| compound | space group | case | theory | result | experiment |
|---|---|---|---|---|---|
| V3PO7 | R3m | (11-20) surface, 12.0 Å film | HSE | electron affinity (EA) 3.22 eV | - |
| (010)-oriented VMoAs4 surface | Cm | 6.5 Å thick film | GGA-PBEsol | WF 4.71 eV | - |
| Sc3Cu3SeS5 | P31m | - | r²SCAN | K_0 88 GPa | - |
| platinum (Pt) | - | - | OFR2 | cell volume per atom 15.1 Å³ per atom | volume 15.09 Å³/atom (diffraction) |
| Sr4Zn3F14 | P-62m | - | SevenNet-0+D3(BJ) (machine-learned potential) | cell volume per atom 13.8 Å³ per atom | Sr4Zn3F14 (Cm): volume 13.49 Å³/atom (294 K, diffraction) |
| TaAu | P4/mmm | (110) surface, 12.2 Å film | rMS-RPBEl | γ_surf 2.02 J/m² | - |
| Sn4Ge4SeS3Te4 | Cm | - | rev-vdW-DF2 | cell volume per atom 26.7 Å³ per atom | - |
| Zr3MoZn2 | Cmmm | - | r²SCAN | formation enthalpy -0.23 eV atom⁻¹ | - |